According to MN15-L, Y2Rh3Zn (R-3m) has a density of states within about 0.2 eV of the Fermi energy of 0.524 states/eV per atom.

At the HSE06+D3(BJ) level, HfPbSe3Te (P3m1) (+1.6% biaxial strain in the (0001) plane) shows a V/N of 26.5 Å³/atom.

According to r²SCAN+rVV10, FeB (Pnma, orthorhombic) (at the lattice parameters of VB) has a density of states within about 0.2 eV of the Fermi energy of 0.493 states/eV per atom, a spin polarization P close to the Fermi level of -44.90 % and a maximum local spin moment of 2.455 Bohr magnetons. In the lab, unstrained FeB (Pnma) shows an ordered moment of 1.1 μB (for Fe, 4 K, magnetisation).

According to PBEsol, RbCdYBr6 (P312, trigonal) has a min. optical phonon freq. at Γ (imag. as negative) of 27.75 1/cm, an average ε_∞ of 3.171, an orientationally averaged refractive index in the long-wavelength limit of 1.781 and a birefringence n_∥ − n_⊥ relative to the optic axis of -0.145.

According to MACE-MPA-0 (machine-learned potential), GdAgO (P4/nmm) has a B_0 of 68 GPa.

At the HSE06 level, NaLiTeO4 (I-4) (remark: doubtful: two programs disagree under PBEsol) shows a heat of formation of -1.37 eV/atom.

At the PET-OMAD-S (machine-learned potential) level, KNa2P (Pmmn, orthorhombic) (remark: without LO-TO splitting) shows a highest Γ-point phonon frequency of 230 1/cm.

According to PBEsol, Y2HfZrN2O4 (C2, monoclinic) (at the lattice parameters of La2HfZrN2O4) has a low-frequency dielectric constant of 62.3.

At the SCAN0 level, Y2GeO5 (Cmc2_1, orthorhombic) ((001)-plane biaxial strain: +2%, cell clamped out of plane) shows a computed smallest direct gap of 4.918 eV.

According to PBEsol, chalcopyrite ZnSiN2 ((110) plane strained biaxially by +3%) has a V/N of 10.6 Å³/atom.

At the WC level, ZrTaW2Ge2 (P4mm, tetragonal) shows a density of states within about 0.2 eV of the Fermi energy of 0.679 states/eV per atom.

At the HSE12 level, B4P2AsSb (Amm2) (at 10 GPa) shows a computed energy gap of 1.43 eV.

According to HSE06, YVO4 (P2/c, monoclinic) has a V/N of 11.6 Å³/atom. Experiment gives YVO4 (I41/amd) a volume of 13.28 Å³/atom (diffraction).

At the PET-OMat-S (machine-learned potential) level, Nb2TiMo2 (I4/mmm, tetragonal) (remark: without LO-TO splitting) shows a highest Γ-point phonon frequency of 225 1/cm.

According to PET-MAD-S 1.6+D3(BJ) (machine-learned potential), SnPtS4 (P3m1, trigonal) ((1,1) superlattice) has a Hill-averaged shear modulus G_H of 27.96 GPa, a Young's modulus E in the Hill approximation of 70.27 GPa, a maximum phonon frequency at Γ (simulation cell) of 370.9 1/cm and a Poisson's ratio (Voigt–Reuss–Hill average) of 0.257.

According to HSE06+BSE, BaPbF6 (R-3) has an electron–hole binding energy of the lowest direct excitonic state of 2.136 eV, an E_X (lowest bright state) of 3.706 eV and a n(589 nm) with excitonic effects of 1.732.